Computed values

| compound | space group | case | experimental value | functional | remark | result |
|---|---|---|---|---|---|---|
| HfZrGe2O8 | I-4, tetragonal | - | - | PBE0@PBE | - | computed band gap 6.6 eV |
| dhcp cobalt | P63/mmc, hexagonal | - | - | DFT-PBE | - | unit-cell parameter a 2.491 Å; lattice parameter c 8.071 Å |
| Ga4Sb3Bi | P-4m2 | Zn substituting for Ga (next to 2 Bi and 2 Sb), 1 in 16 | - | PBE+D3(BJ) | - | computed HOMO-LUMO gap 0.000 eV |
| CuSn4 | Ccce | - | - | PBE+D3(BJ) | - | V/N 24 Å³ per atom |
| MgZn5O6(10-10) slab | P31m, trigonal | slab thickness = 9.9 Å | - | PBE+D3(BJ) | - | ionization energy 6.3 eV |
| α-cristobalite silica(0 0 1) slab | - | slab thickness = 5.3 Å | bulk SiO2 (P42/mnm): optical gap = 8.75 eV (single crystal, 290 K, optical absorption threshold) | PBE0@PBE | - | computed direct gap Eg,dir 6.125 eV |
| Sr3Ti2RuO9 | P-3m1, trigonal | - | - | DFT (r2SCAN) | - | density of states N(E) averaged over approximately EF ± 0.4 eV 0.151 states/eV per atom; spin polarization near the Fermi level -98.11 %; G_VRH 108.0 GPa; VRH Young's modulus 272.8 GPa; c11 332.1 GPa; c12 119.0 GPa |
| RuNiAl2(1 1 0) slab | P4/mmm, tetragonal | slab thickness = 8.4 Å | - | DFT-PBE | - | density of states N(E) averaged over approximately EF ± 0.2 eV 0.536 states/eV per atom |
| B2 MgSc | Pm-3m | (110) surface, 12.6 Å film | - | r2SCAN+rVV10 | - | E_surf 1.3 J/m² |
| KF | Fm-3m | (110) surface, 20.6 Å film | bulk KF (Fm-3m): band gap = 11.0 eV | PBE+D3(BJ) | - | computed direct gap Eg,dir 4.712 eV |
| Na5MgAg2O4 | P1 | middle pair | - | DFT-PBEsol | - | d_min(Mg–Mg) 3.573 Å |
| 1T-titanium diselenide | P-3m1, trigonal | freestanding sheet, 5-layer | - | PBE+D3(BJ) | - | cleavage energy Ecl 0.6 J/m² |
| cadmium chloride (CdCl2) | R-3m, rhombohedral | - | a = 3.845, c = 17.457 Å (CdCl2 type), density = 4.05 g/cm³ (hexagonal) | r2SCAN+D3(BJ) | - | unit-cell parameter a 3.840 Å; lattice parameter c 17.50 Å; crystallographic density Dx 4.086 g/cm^3; average nearest-neighbor distance 2.639 Å; mean layer spacing 5.833 Å |
| ScVB2 | P21/m | (010) surface, 7.6 Å film | - | DFT-PBEsol | - | average nearest-neighbor distance 2.000 Å; slab thickness between the outermost nuclei 6.733 Å; shortest interatomic contact 1.689 Å |
| aluminum chloride (AlCl3) | C2/m, monoclinic | - | - | rSCAN | - | me* 0.97 m_e |
| Al4AsP3 | P-43m, cubic | - | - | DFT-PBE | - | crystallographic density Dx 2.663 g/cm^3; average nearest-neighbor distance 2.401 Å; unit-cell parameter a 5.561 Å; mean nearest-neighbour (NN) distance of phosphorus for a coordination number of 4 2.394 Å; mean nearest-neighbour (NN) distance of arsenic for a coordination number of 4 2.451 Å |
| Al3As2Sb | Imm2 | (100) surface, 8.3 Å film | - | DFT-PBEsol | - | average nearest-neighbor distance 2.479 Å; slab thickness between the outermost nuclei 7.009 Å; shortest interatomic contact 2.435 Å |
| Sb2SeTe2 | P1, triclinic | point defect V_Te^{0} (site 1 of 4), pure-element reservoirs, 30-atom supercell | - | SevenNet-l3i5+D3(BJ) (machine-learned potential) | - | formation energy E_f 1.2 eV |
| CdZnSnO4 | Pmc21, orthorhombic | point defect N_O (site 1 of 4), dopant: N, 12.5% | - | LDA+U | doubtful: the k-mesh, or the interpolation on it, may be too coarse | total magnetization of the cell 1.029 Bohr magnetons |
| MnFeNi(11-20) slab | P3m1, trigonal | slab thickness = 3.6 Å | - | DFT-PBEsol | doubtful | average nearest-neighbor distance 2.233 Å; slab thickness between the outermost nuclei 2.307 Å; shortest interatomic contact 2.119 Å |
| rocksalt yttrium nitride(0 0 1) slab | - | slab thickness = 7.4 Å | - | DFT-PBE | - | average nearest-neighbor distance 2.373 Å; slab thickness between the outermost nuclei 4.773 Å; shortest interatomic contact 2.360 Å |
| CsRbPtCl6 | F-43m, cubic | - | - | DFT-PBE | - | formation energy per atom -1.3 eV per atom |
| MgHgS2(11-20) slab | R3m, rhombohedral | slab thickness = 6.1 Å | - | PET-MAD-S 1.6 (machine-learned potential) | - | E_surf 0.5 J/m² |
| SnC | Pnnm | - | - | DFT-PBE | - | density of states N(E) averaged over approximately EF ± 0.2 eV 0.097 states/eV per atom |